DFT results

N$_{2}$TaTi in #157
functional: PBEsol
resistivity ρ at 300 K: 60.1 μΩ cm

platinum (Pt)
functional: r2SCAN
resistivity ρ at 300 K: 10.1 μΩ cm
measured: resistivity 9.83 μΩ cm (fcc, 273 K)

Ba$_{2}$O$_{4}$Sc in #139
functional: PBEsol
remark: doubtful
resistivity ρ at 300 K: 69.8 μΩ cm

CuGeHfSi in #129
functional: r2SCAN
resistivity ρ at 300 K: 19.4 μΩ cm

Pt$_{3}$Ta in #221, in the unit cell of TaRu$_{3}$
functional: r2SCAN
resistivity ρ at 300 K: 45.9 μΩ cm

LuScSe2 in R3m
functional: r2SCAN
remark: doubtful
resistivity ρ at 300 K: 54.7 μΩ cm

RuB2-type osmium diboride, under biaxial strain of +2% in the (001) plane
functional: PBEsol
resistivity ρ at 300 K: 34.2 μΩ cm
measured: unstrained OsB2 (orthorhombic, Pmmn): resistivity 36 μΩ cm (ceramic, 300 K, four-probe ac resistivity)

LuZr2N3 in I4/mmm
functional: PBEsol
resistivity ρ at 300 K: 14.9 μΩ cm

Au$_{5}$Y in #189
functional: PBEsol
resistivity ρ at 300 K: 25.4 μΩ cm

AgCaGaLa in #216
functional: r2SCAN
resistivity ρ at 300 K: 40.3 μΩ cm

CaLaSi2 in Cmcm, on the lattice of BaLaSi2
functional: PBEsol
resistivity ρ at 300 K: 49.7 μΩ cm

PdSbZr$_{6}$ in #200
functional: PBEsol
resistivity ρ at 300 K: 55.1 μΩ cm

Sc4AgZn in P4/mmm
functional: PBEsol
resistivity ρ at 300 K: 104.8 μΩ cm

PdTi$_{2}$Zn in #139
functional: PBEsol
resistivity ρ at 300 K: 23.6 μΩ cm

Al$_{5}$AuZr in #123
functional: PBEsol
resistivity ρ at 300 K: 41.8 μΩ cm

Au$_{2}$MgTa in #123
functional: PBEsol
resistivity ρ at 300 K: 14.1 μΩ cm

CuRh3 in I4/mmm, on the lattice of IrRh3
functional: r2SCAN
resistivity ρ at 300 K: 14.6 μΩ cm

La$_{2}$N$_{2}$Zn in #139
functional: PBEsol
resistivity ρ at 300 K: 33.8 μΩ cm

Ge$_{3}$Mo$_{2}$Si$_{5}$W$_{2}$ in #99
functional: r2SCAN
resistivity ρ at 300 K: 16.8 μΩ cm

ZrMoGe4 in Cmmm
functional: r2SCAN
resistivity ρ at 300 K: 22.6 μΩ cm

AgCu$_{2}$Ti in #119
functional: r2SCAN
resistivity ρ at 300 K: 34.3 μΩ cm

Nb$_{2}$NiSi$_{2}$ in #127
functional: PBEsol
resistivity ρ at 300 K: 43.0 μΩ cm

Ba2SrMg in P4/mmm, on the lattice of Ba2SrZn
functional: PBEsol
resistivity ρ at 300 K: 84.9 μΩ cm

PdZn$_{2}$Zr$_{3}$ in #99
functional: r2SCAN
resistivity ρ at 300 K: 78.5 μΩ cm

MgPd$_{5}$Se in #123, in the unit cell of MgPd$_{5}$Te
functional: r2SCAN
resistivity ρ at 300 K: 32.9 μΩ cm

C$_{2}$Nb$_{3}$ in #167, in the unit cell of Zr$_{3}$C$_{2}$
functional: PBEsol
remark: doubtful
resistivity ρ at 300 K: 104.9 μΩ cm

Mo$_{2}$Ta in #63
functional: r2SCAN
resistivity ρ at 300 K: 5.6 μΩ cm

CuNb in #59
functional: PBEsol
resistivity ρ at 300 K: 32.3 μΩ cm

C40 VSi2 in P6422
functional: PBEsol
resistivity ρ at 300 K: 47.7 μΩ cm
measured: resistivity 66.5 μΩ cm (bulk cast sputtering target)

CdLaY$_{4}$ in #123
functional: PBEsol
resistivity ρ at 300 K: 98.2 μΩ cm

Lu$_{2}$N$_{3}$Zr in #164
functional: r2SCAN
resistivity ρ at 300 K: 21.1 μΩ cm

Ni$_{3}$Sb in #139
functional: PBEsol
resistivity ρ at 300 K: 13.3 μΩ cm